At the r2SCAN level, the (001) surface of Gd2HfB4 in C2/m shows a N2 adsorption energy ΔE_ads in the molecular state from r2SCAN of -1.59 eV. At the a search for hops corrected in HSE06 (with a learned potential, which alone relaxed some or all structures) level, Cs4PbCl6 in R-3c shows an Em(V_Cl) along the lowest-barrier path (HSE06) of 0.264 eV. According to the RPA on parting layers (on PBEsol's orbitals, with r²SCAN+rVV10's spacing and relaxation), MgSnF4 in C2 has an ACFDT-RPA exfoliation energy E_exf of 19.2 meV/Å^2. At the r2SCAN level, YWC2 in Pnma shows a calculated density of 9.46 g/cm3, an energy above the convex hull of competing phases of 6 meV/atom, an energy of cohesion of 7.21 eV per atom and a N(EF) of 0.28 per eV per atom. At the the study of a defect (r²SCAN+rVV10, against HSE06's band edges) level, interstitial Hg in MgCd2Te3 in Cc shows a defect formation enthalpy at mid-gap EF under the growth conditions most favourable to the defect of 1.34 eV and a ΔEf of the interstitial (EF at mid-gap, μ of the pure element) of 1.34 eV. At the HSE06+MBD-FI (on r²SCAN+rVV10's structures) level, tetradymite-type Sb2Te2Se in R-3m (scheme: MBD-FI, parts: layers) shows an interlayer binding energy (HSE06+MBD-FI) of 16.0 meV/Å^2. At the evGW0 from r²SCAN level, La3Cu3Sb4 in I-43d shows a minimum direct band gap (evGW0) of 0.69 eV. At the r2SCAN level, Mn3Fe (012) in Pmmm shows a surface energy γ of 1.9 J m-2. According to HSE06, MgHfO3 in R3c has a calculated lowest direct bandgap of 6.94 eV. According to r2SCAN, LiSc2O in R-3m has a modulus of elasticity in shear of 36 GPa and a Young's modulus E of 89 GPa. According to r2SCAN, V3W2Mo in P-3m1 has a calculated density of 11.87 g/cm3, an energy above the convex hull of competing phases of 8 meV/atom, an energy of cohesion of 6.03 eV per atom and a N(EF) of 0.80 per eV per atom. According to r2SCAN, Gd2NiRu3 in R-3m has a calculated density of 10.89 g/cm3, an energy above the convex hull of competing phases of -5 meV/atom, an energy of cohesion of 5.56 eV per atom and a N(EF) of 0.74 per eV per atom. In the lab, Th2Hg (I4/mcm) shows a volume of 29.13 Å³/atom (diffraction). According to r2SCAN, Th2Hg in I4/mcm has a volume of 30 A^3/atom. At the HSE06 level, NdHfSbO6 in P312 (remark: without LO-TO splitting) shows a maximum zone-center phonon frequency (no LO-TO splitting) of 679 cm-1. At the r2SCAN level, CdZn4Te4S in Imm2 shows a formation energy from the elements of -0.6 eV per atom. According to r2SCAN, the Br interstitial in SrGd2O4 in Pnma (remark: with one O atom pushed out of its site, with the framework broken) has a binding energy for single-Br insertion of -3.21 eV. According to r2SCAN, Y4Mg3Rh2 in P2/m has a formation energy from the elements of -0.5 eV per atom. At the r2SCAN level, Sr3Ni2In3 in Cmcm shows a calculated density of 5.59 g/cm3, an energy above the convex hull of competing phases of 89 meV/atom, an energy of cohesion of 3.07 eV per atom and a N(EF) of 0.52 per eV per atom. At the r2SCAN level, V5InC2 (015) in Immm shows a surface energy γ of 2.2 J m-2. According to r2SCAN, NaGdI4 in P2/c has a maximum local moment m_max of 7.00 μB, a magnetization of 0.00 T and a ferromagnetic stabilization energy relative to the lowest competing magnetic order of -1 meV per magnetic atom. At the r2SCAN level, the (116) surface of GaBP2 in I-42d shows a surface energy γ of 1.3 J m-2. According to HSE06, CdThMo3O12 in P6_3/m has a magnetic moment of 0.0 Bohr magnetons per atom. At the HSE06 level, Li3Ti2V3O10 in P-1 shows a calculated lowest direct bandgap of 2.76 eV and an energy above the convex hull of competing phases of 49 meV/atom. At the r2SCAN level, the He interstitial in Y3Au2Ga3 in Cmcm shows a M_tot(host cell + one He atom) − M_tot(host cell) of 0.00 μB. At the r²SCAN+U level, Nb4VO12 in P1 shows a calculated density of 4.75 g/cm3 and an energy above the convex hull of competing phases of 49 meV/atom. According to r2SCAN, TiNb7Ga24 in P4/mmm has a calculated density of 7.87 g/cm3, an energy above the convex hull of competing phases of -2 meV/atom, an energy of cohesion of 4.04 eV per atom and a N(EF) of 0.17 per eV per atom. At the r²SCAN+rVV10 level, chalcopyrite CuInTe2 (111) (remark: may be polar) shows a surface energy γ of 0.6 J m-2. At the PET-MAD, anharmonic (SCPH), static frequency at 300 K, on a structure that the potential relaxed and DFT didn't level, La5AgS8 in I-4 (temperature: 300) shows a static ω(Γ) of the lowest optical branch at T = 300 K (SCPH, MLIP) of 25 cm-1. At the RPA on RPBE's orbitals, for r²SCAN's lowest face level, TiZn2Al in P4/mmm shows a surface energy in the random phase approximation of 1.89 J m-2. At the r²SCAN+rVV10 level, the (10-10) surface of Cs4BaI6 in R-3c shows a surface energy γ of 0.2 J m-2. At the PBEsol level, Mg3In2Ge3 in Pnma shows a magnetic moment of 0.0 Bohr magnetons per atom. According to r²SCAN+rVV10, Mg23Zn8FeTe32 in P-42m (remark: the magnetic order is undecided) has a maximum local moment m_max of 3.41 μB, a magnetization of 0.02 T and a ferromagnetic stabilization energy relative to the lowest competing magnetic order of 0.0 meV per magnetic atom.